First-principles data

| Formula | Space group | System | Functional | Remark | Result | observed |
|---|---|---|---|---|---|---|
| Hg3Mg3SeS5 | P31m | - | DFT (PBEsol) | - | cell volume per atom 24.5 Å³/atom | - |
| SnC | P6$_{3}$mc | P$_{C}$ defect (site 1 of 2), 1 in 16 | r2SCAN meta-GGA | - | lattice parameter a 3.610 Å; c lattice constant 11.82 Å; average distance from the impurity site to the 4 nearest atoms 2.467 Å; relative change in volume per atom 3.708 % | - |
| Th$_{2}$Co$_{3}$Au | P$\bar{6}$m2 | - | DFT (PBEsol) | - | net magnetization 0.12 μ_B/atom | - |
| (0001) hcp Ag surface | - | 9.5 Å film | DFT (PBEsol) | doubtful: the k-mesh, or the interpolation on it, may be too coarse | E$_{vac}$ − E$_{F}$ 4.55 eV | Ag (phase not stated): work function = 4.26 eV (relatively uncertain value, photoemission) |
| ordered Ta$_{0.5}$Nb$_{0.5}$N | P$\bar{6}$m2 | - | DFT-LDA | - | lattice parameter a 2.917 Å; c lattice constant 5.702 Å | - |
| (11$\bar{2}$0) 6R-CaSi$_{2}$ surface | R$\bar{3}$m | 3.8 Å film | DFT (PBEsol) | - | density of states N(E) averaged over approximately E$_{F}$ ± 0.2 eV 0.471 states/eV per atom | - |
| fluorite-type Al$_{2}$Cu | Fm$\bar{3}$m | - | DFT (PBEsol) | - | cell volume per atom 15.6 Å³/atom | Al2Cu (I4/mcm): volume = 14.96 Å³/atom (diffraction) |
| PdNiGe | P4/nmm | (100) surface, 7.3 Å film | DFT (PBE) | - | computed energy gap 0.00 eV | - |
| Ti2CSn MAX phase | P63/mmc | Pb substituting for Sn, 1 in 8 | MACE-MPA-0 (machine-learned potential) | - | substitutional energy 0.63 eV | - |
| MnCoGe$_{2}$ | P6/mmm | - | DFT (PBEsol) | - | cell volume per atom 13.9 Å³/atom | - |
| Ge3Si5 | R3m | neutral Si vacancy (site 5 of 5), 32-atom cell, Si-rich | DFT (PBE) | doubtful | formation energy E$_{f}$ 2.89 eV | - |
| HfNbSe$_{4}$ | P2/m | sheet, 2 layers | DFT-LDA | - | density of states N(E) averaged over approximately E$_{F}$ ± 0.2 eV 0.422 states/eV per atom | - |
| LaScBi2Al4O12 | P-42m | - | DFT (PBEsol) | - | cell volume per atom 10.4 Å³/atom | - |
| (010) ordered Sn$_{0.5}$Ge$_{0.5}$Te surface | Cm | 8.6 Å film | optB86b-vdW | - | valence band maximum below the vacuum level 4.60 eV | - |
| ordered Sn$_{0.5}$Ge$_{0.5}$ | P4/nmm | B$_{Ge}$ defect, 1 in 16 | DFT (PBE) | - | lattice parameter a 3.457 Å; c lattice constant 7.834 Å; average distance from the impurity site to the 9 nearest atoms 2.963 Å; relative change in volume per atom -2.185 % | - |
| monoclinic KO$_{3}$Cl | P2$_{1}$/m | V$_{O}$ (q = 0) defect (2-fold site), 40-atom cell | DFT (PBEsol) | - | mean radial shift ⟨Δr⟩ of the defect's first neighbours (negative if inward) -0.052 Å; maximum atomic displacement in the host lattice 0.209 Å | - |
| LaRhSb | P$\bar{6}$2m | - | DFT (PBE) | - | E$_{f}$ -0.93 eV per atom | - |
| Ir$_{2}$Pd | I4/mmm | - | DFT (PBEsol) | - | density of states N(E) averaged over approximately E$_{F}$ ± 0.2 eV 1.336 states/eV per atom; average v$_{F}$ 3.828 10⁵ m/s | - |
| ordered SnS$_{1.5}$Se$_{0.5}$ | Pm | sheet, 1 layer | PET-OMat-S+D3(BJ) (machine-learned potential) | - | E$_{f}$ -0.42 eV per atom | - |
| (11$\bar{2}$0) 3R-LaCuO$_{2}$ surface | - | 9.5 Å film | DFT (PBE) | - | valence band maximum below the vacuum level 3.40 eV | - |
| (11$\bar{2}$0) CaIn$_{2}$ surface | P6$_{3}$/mmc | 4.9 Å film | r2SCAN meta-GGA | - | E$_{vac}$ − E$_{F}$ 3.75 eV | - |
| Zr2PbSiO8 | I-4m2 | - | mBJ | doubtful | m$_{e}$* 1.20 m_0 | - |
| (100) LiAg$_{3}$ surface | I4/mmm | 4.0 Å film | DFT (PBEsol) | - | specific surface energy 0.99 J m-2 | - |
| MgIn$_{2}$HfO$_{6}$ | P$\bar{3}$m1 | - | PET-OMAD-S (machine-learned potential) | - | cell volume per atom 12.6 Å³/atom | - |
| TaAsBr | R3m | sheet, 4 layers | PBE+D3(BJ) | - | density of states N(E) averaged over approximately E$_{F}$ ± 0.2 eV 0.980 states/eV per atom | - |
| (11$\bar{2}$0) ordered Hg$_{0.8}$Zn$_{0.2}$Te surface | R3m | 6.8 Å film | DFT (PBEsol) | - | computed energy gap 0.89 eV | - |
| Cd$_{2}$In$_{2}$O$_{5}$ | P$\bar{3}$m1 | sheet, 2 layers | PBE+D4 | - | electron affinity 7.19 eV | - |
| ordered In$_{0.5}$Al$_{0.5}$Sb | P3m1 | P$_{Sb}$ defect (site 3 of 6), 1 in 18 | DFT (PBEsol) | doubtful | substitutional energy -0.24 eV | - |
| rock-salt ThAs | - | - | rev-vdW-DF2 | - | computed energy gap 0.00 eV | - |
| Li$_{4}$TaBiNb$_{2}$O$_{12}$ | C2 | - | DFT (PBEsol) | - | m$_{e}$* 0.62 m_0 | - |
| ScAl$_{2}$N$_{3}$ | P$\bar{3}$m1 | O$_{N}$ defect (next to 1 Al and 4 Sc), 1 in 18 | BLYP | doubtful: the moment doesn't fit the electron count, so bands are partly filled on this k-mesh | computed maximum bandgap in the neighbourhood of the Fermi energy 1.786 eV; computed gap between the highest occupied and lowest unoccupied levels 0.000 eV | - |
| CdBr$_{2}$ | - | sheet | HSE06@PBE | - | valence band maximum below the vacuum level 8.03 eV | - |